Computed values

With PET-MAD-S 1.6+D3(BJ) (machine-learned potential), we obtain for TaP (I41md) (-2.4% uniaxial strain along [110], other dimensions held) (remark: without LO-TO splitting) a highest optical phonon frequency at Γ of 419 cm^-1. Experiment gives unstrained TaP (I41md) a highest zone-centre phonon of 411 cm⁻¹ (single crystal, Raman at room temperature).

Calculations on wurtzite zinc telluride (P63mc, hexagonal) (under uniaxial strain of +1.5% in the [11-20] direction) with DFT (r2SCAN) yield an average Poisson strain of -0.414 %.

Calculations on CsKAg2ZrS4 (P2, monoclinic) (+1.2% isotropic strain within the (010) plane) with hybrid DFT (HSE06) yield a computed minimum direct energy gap of 3.464 eV.

With DFT (PBEsol), we obtain for InGa6P7 (Imm2, orthorhombic) (+2.4% isotropic strain within the (001) plane) a distance from gallium to the furthest atom in its first coordination sphere of 2.393 Å and a strain perpendicular to the (001) plane of -2.260 %.

Calculations on AgCuZnSiSe4 (I-4, tetragonal) with hybrid DFT (HSE06) yield an E_f of -0.51 eV/atom.

Calculations on CaHfF6 (C2/m) with DFT (PBEsol) yield a mean atomic volume of 19.1 Å^3/atom.

Calculations on wolframite indium niobate (under 2 GPa pressure) with hybrid DFT (HSE06) yield a lowest optical phonon frequency at Γ (imaginary shown as negative) of 121.3 cm^-1.

Calculations on MgO2 (Pa-3) (-4.5% biaxial strain in the (001) plane, other dimensions held) with hybrid DFT (HSE06) yield a lowest optical phonon frequency at Γ (imaginary shown as negative) of 216.7 cm^-1.